* Al4NAs3 (space group Amm2): DFT (PBEsol) electronic DOS in a window of about ±0.2 eV centered on the Fermi energy 0.125 states/eV per atom
* cesium copper chloride CsCu2Cl3 (space group Cmcm): GLLB-SC calculated Eg (direct) 4.717 eV [observed: CsCu2Cl3 (Cmcm): optical gap = 4.33 eV (film, 90 K, optical absorption)]
* Na2GeO3 (sodium metagermanate) (space group Cmc21), +0.75% isotropic strain within the (001) plane: DFT (PBEsol) average volume per atom 14.1 Å³ per atom [observed: unstrained Na2GeO3 (Cmc21): volume = 13.78 Å³/atom (diffraction)]
* NaCl-type sodium iodide, +1% isotropic strain within the (111) plane: GW (G0W0 from PBE) calculated Eg (direct) 5.561 eV [observed: unstrained NaI (Fm-3m): band gap = 5.9 eV (at an uncertain temperature)]
* samarium manganese antimonide Sm4Mn3Sb8 (space group I-42m): DFT (PBE) formation energy per atom -0.62 eV atom⁻¹
* manganese tin titanium oxide Mn2SnTiO6 (space group R3): SevenNet-0 (machine-learned potential) (remark: without LO-TO splitting) highest Γ-point phonon frequency 596 1/cm
* hafnium tin oxide HfSn3O8 (space group I-42m): DFT (r2SCAN) calculated band gap 2.44 eV
* anatase titania: DFT (PBE) calculated band gap 2.10 eV [observed: band gap = 3.2 eV (anatase)]